Simulation summary

[PET-MAD-S 1.6 (machine-learned potential)] NbVRu in I4mm: lowest optical phonon at the zone centre (negative if imaginary) = 169.1 cm⁻¹
[HSE] Cu₂InGaS₄ in I-4 (remark: without LO-TO splitting): highest zone-center phonon frequency = 343 cm⁻¹
[HISS] CaAg2 in Imma, +3% biaxial strain in the (010) plane: volume = 25.0 Å³ per atom [experimental value: unstrained CaAg2 (Imma): volume = 23.05 Å³/atom (diffraction)]
[GGA-PBEsol] TiO₂ in Fd-3m: volume = 12.0 Å³ per atom [experimental value: TiO2 (P42/mnm): volume = 10.39 Å³/atom (diffraction)]
[LDA] SO2 in P21, at 6 GPa: volume = 12.1 Å³ per atom [experimental value: SO2 (Aea2) at ambient pressure: volume = 18.45 Å³/atom (143 K, diffraction)]
[PET-OMAD-S (machine-learned potential)] Pb₄Br₄I₃Cl in Cm (remark: doubtful: it includes the strain energy of another functional's geometry): formation energy = -0.93 eV per atom
[rVV10] TiF in R-3m, P = 6 GPa: lowest optical phonon at the zone centre (negative if imaginary) = 144.6 cm⁻¹
[EAM (force field)] TiTa₂Mo₆ in P-31m: elastic constant C44 = 90.60 GPa, Poisson's ratio (Hill average) = 0.309, longitudinal speed of sound in a polycrystal = 5.628 km/s, transverse speed of sound in a polycrystal = 2.958 km/s, elastic Debye temperature = 388.5 K
[GGA-PBEsol] Mg₂SnPbS₂Se₂ in Cm, uniaxially strained by +2% along [001]: lowest optical phonon at the zone centre (negative if imaginary) = 55.51 cm⁻¹
[r²SCAN] InAl₄P₄As in R3m, uniaxially strained by -1% along [1-100]: lattice constant a = 3.934 Å, lattice constant c = 48.66 Å, density = 3.200 g/cm³, mean distance to the nearest neighbour = 2.391 Å, shortest distance from In to its first shell of neighbours = 2.485 Å, longest distance from In to its first shell of neighbours = 2.553 Å
[r²SCAN] KTaF6 in R-3m: volume = 15.5 Å³ per atom
[r²SCAN] TaW₃ in Cmcm: electron-phonon coupling constant λ = 0.168, electrons' mean free path at 300 K = 26.20 nm
[GGA-PBEsol] InGa₄As₂Sb₃ in Imm2, +1% biaxial strain parallel to (001) (remark: without LO-TO splitting): highest zone-center phonon frequency = 243 cm⁻¹
[r²SCAN+rVV10] Ge₂BiSbSe₅ in R3m: formation energy = -0.25 eV per atom
[r²SCAN] VTaNbIr in F-43m: density of states within about 0.2 eV of the Fermi level = 0.515 states/eV per atom
[mBEEF] Ba₂Se₃S in P1: formation energy = -1.61 eV per atom
[r²SCAN] Sc₂S₃ in R-3, P = 1.5 GPa: change in volume = -2.142 %
[HSEsol] Ta₅Cr in C2/m, uniaxially strained by -1% along [001]: calculated band gap = 0.00 eV
[GGA-PBEsol] CaZnSn in P6₃mc, P = 0.5 GPa (remark: without LO-TO splitting): highest zone-center phonon frequency = 226 cm⁻¹
[r²SCAN+D3(BJ)] LiTaO₂ in P6₃/mmc: calculated smallest direct gap = 2.144 eV
[GGA-PBEsol] Al₃InSe₄ in Pm-3m: bulk modulus = 68 GPa
[r²SCAN+rVV10] YMnF₆ in Fm-3m: density of states within about 0.2 eV of the Fermi level = 0.506 states/eV per atom, spin polarisation near the Fermi level = 100 %, largest spin moment on one atom = 3.530 μB
[r²SCAN+rVV10] FePb in P6/mmm: net magnetic moment = 1.33 μB per atom
[GGA-PBEsol] HfAgGa₂ in P4/mmm: resistivity at 300 K = 14.1 μΩ cm